First-principles data

1. Ge1 In2 Se4 (space group C2/m), rhodium substituting for germanium (Rh_Ge): the study of a defect in HSE06 (with r²SCAN+rVV10's lattice and size correction) HSE06 donor ionization energy 0.18 eV, HSE06 acceptor ionisation energy of the defect, measured from the top of the valence band 0.61 eV, distance of the deepest charge transition level from the closer band edge, calculated with HSE06 0.18 eV
2. O12 U1 Y6 (space group R3̄), (0001) face: HSE06, as a correction to r²SCAN+rVV10 IP_HSE06 7.05 eV, E_vac − EC (HSE06) 3.31 eV
3. Ge4 Hf5 (space group Pnma), (101) face: r2SCAN work function 4.09 eV
4. Ga1 S1 Sc2 (space group Cmcm): r2SCAN D_calc 4.25 g/cm³, ΔE vs. competing phases -21 meV atom⁻¹, atomisation energy per atom 4.89 eV per atom, total density of states (TDOS) at EF 0.43 per eV per atom
5. In1 La2 Te1 (space group Cmcm), (111) face: r²SCAN+rVV10 surface energy 0.79 J m⁻²
6. B6 Ba2 Mn1 O12 (space group R3̄): r2SCAN (remark: the magnetic order is undecided) largest site-resolved magnetic moment 4.29 Bohr magnetons, saturation magnetic polarisation Js 0.24 T, magnetic energy difference ΔE = E_other − EFM (lowest-energy other order) 0.0 meV per magnetic atom
7. Cd1 O48 Pb15 Zr16 (space group Imm2): HSE06 E_f -2.53 eV per atom
8. Ge4 Ti3 Zr2 (space group Pnma), (001) face: r2SCAN surface energy 2.02 J m⁻²
9. As1 B24 Ti11 (space group R3̄m), dilute As dopant: r2SCAN (remark: with the As on B) dopant solution energy 3.44 eV, dopant solution energy at the solubility limit 4.37 eV, volume change per dopant atom 11.7 Å^3, binding energy of the impurity-vacancy pair 3.28 eV
10. Ca1 Ge1 N2 (space group I4̄2d): r2SCAN calculated bandgap energy 3.30 eV
11. GeSi3 (space group P-4m2): r²SCAN+rVV10 compression modulus 93 GPa
12. Ba3 Mg1 O9 Ta2 (space group P3̄m1): HSE06 atomic volume 13.7 A^3/atom [measured: volume 13.65 Å³/atom (diffraction)]
13. As2 Ga2 Mg1 (space group R3̄m): r2SCAN atomic volume 21.2 A^3/atom
14. Re1 Ta3 (space group Fm3̄m), (110) face: r2SCAN r2SCAN energy change on adsorption of H₂O without dissociation -0.86 eV
15. Mg2In2Se5 (space group P-3m1), (0001) surface: r²SCAN+rVV10 ionization potential 5.51 eV
16. In1 S2 Sb1 (space group R3̄m): r²SCAN+rVV10 compression modulus 67 GPa